First-principles data

TlBi5B10O24 in P21 by HSE06+D3 -> net moment 0.00 μB per atom
Hf$_2$TiMo$_3$C$_6$(10$\bar{1}$2) in P6$_3$/mcm, no. 193 by r2SCAN -> surface energy 2.97 J/m²
TiSb$_2$ in C2/m, no. 12 by PBEsol -> calculated band gap 0.00 eV
ScIn2TaO6 in P312 by r2SCAN -> shear modulus 34 GPa, Young's modulus 93 GPa
RbSc$_4$S$_6$ in C2/m, no. 12 by r2SCAN -> shear modulus 34 GPa, Young's modulus 85 GPa
Zr$_2$Co$_3$Sn$_2$ in P$\bar{4}$m2, no. 115 by r2SCAN -> energy of formation -0.40 eV per atom
HfRu(CN)$_6$ in Fm$\bar{3}$m, no. 225 by r2SCAN -> density 2.40 g/cm³, energy above competing phases 154 meV/atom, cohesive energy 6.39 eV/atom
Fe$_4$B$_6$O$_{13}$ in I$\bar{4}$2m, no. 121 by r²SCAN+U -> calculated band gap 2.73 eV
GdBi11O12(CO3)(SO3)5 in P1 by r2SCAN -> density 7.60 g/cm³, energy above competing phases 64 meV/atom, cohesive energy 4.33 eV/atom
BN in P6$_3$mc, no. 186, start: r²SCAN by G0W0@r²SCAN -> least direct gap by G0W0 from r2SCAN 9.93 eV, excess of the least direct gap over the band gap by G0W0 from r2SCAN 2.20 eV [observed: BN (hexagonal (layered), P63/mmc): smallest direct gap = 6.42 eV (film, 300 K, photocurrent excitation spectroscopy)]
TaNi$_2$Ru(110) in Cmcm, no. 63 by r2SCAN -> work function 4.84 eV
AlPoI in Pmn2$_1$, no. 31 by r²SCAN+rVV10 -> bulk modulus 17 GPa